Simulation summary

## monoclinic Na2Ag3Sb5Te10 (C2/m), temperature: 600
PET-OMAD, anharmonic (SCPH), on a structure that the potential relaxed and DFT didn't results
static frequency of the softest supercell mode at 600 K from SCPH with an MLIP: 18 1/cm
static frequency of the softest cell-doubling mode at 600 K (SCPH, machine-learned potential): 18 1/cm
static frequency of the lowest Γ-point optical phonon at 600 K from SCPH with a machine-learned potential: 25 1/cm
lattice anharmonicity σ for thermal plus zero-point displacements at 600 K by SCPH with a machine-learning force field: 0.50
SCPH atomic volume at 600 K using a machine learning interatomic potential: 29.45 Å3/atom
SCPH phonon free energy at 600 K using a machine learning interatomic potential: -253.4 meV per atom

## rhombohedral CdGaSbS (R3m)
r2SCAN+rVV10 results
remark: without LO-TO splitting
highest optical phonon frequency at Γ: 307 1/cm

## LiPb2Br5 (C2/c)
r2SCAN+rVV10 results
remark: without LO-TO splitting
highest optical phonon frequency at Γ: 262 1/cm

## trigonal Pb3Po2Se (P-3m1)
r2SCAN+rVV10 results
formation energy: -0.4 eV atom⁻¹

## Sr2Au2GeSi (P-6m2)
r²SCAN results
calculated density: 7.43 g/cm^3
energy of cohesion: 3.88 eV atom⁻¹
N(EF): 0.498 per eV per atom

## cubic BaSn3 (Pm-3m)
r²SCAN results
formation energy: -0.4 eV atom⁻¹
experimental value: BaSn3 (P63/mmc): formation enthalpy = -189 kJ/mol (from Ba and grey Sn)

## tetragonal CuCl (cuprous chloride) (I41/amd)
HSE results
theoretical electronic band gap: 3.0 eV
experimental value: CuCl (F-43m): band gap = 3.3 eV

## tetragonal AuAlGeSe4 (I-4)
r2SCAN+rVV10 results
volume per atom: 24 Å3/atom

## monoclinic NiPtP4 (P21/c)
r2SCAN+rVV10 results
volume per atom: 15 Å3/atom

## La(OH)Se (P21/m)
r²SCAN results
formation energy: -2.2 eV atom⁻¹

## Sc4CS2 (Cmmm)
r2SCAN with the coupling to phonons results
Sommerfeld constant γ from r2SCAN: 9.09 mJ/(mol K²)

## trigonal MoO3 (molybdic oxide) (P31m)
GGA-PBEsol results
magnetization M: 0.0 μB per atom

## NaHF2 (R-3m)
r2SCAN+rVV10 results
volume per atom: 11 Å3/atom
experimental value: volume = 11.98 Å³/atom (diffraction)

## rhombohedral KRhO2 (R-3m), temperature: 300
Boltzmann equation in PBEsol results
mean κL at 300 K (BTE, PBEsol): 33.43 W/mK

## cubic BaGe2Se5 (Fd-3m)
r2SCAN+rVV10 results
volume per atom: 30 Å3/atom

## cubic Rb2CaSnF6 (Fm-3m)
r²SCAN results
volume per atom: 19 Å3/atom